DFT results

We ran r2SCAN+rVV10 on monoclinic MnSiO3 (space group P2_1/c, #14) and found that its cell length a is 9.570 angstrom, its cell length b is 9.176 angstrom, its unit-cell parameter c is 5.277 angstrom and its β is 103.12 °.
When tetragonal LuNi2B2C (space group I4/mmm, #139) is calculated with vdW-DF2, the cell length a is 3.551 angstrom and the unit-cell parameter c is 10.676 angstrom. In experiments on it, a = 3.464, c = 10.631 Å (diffraction).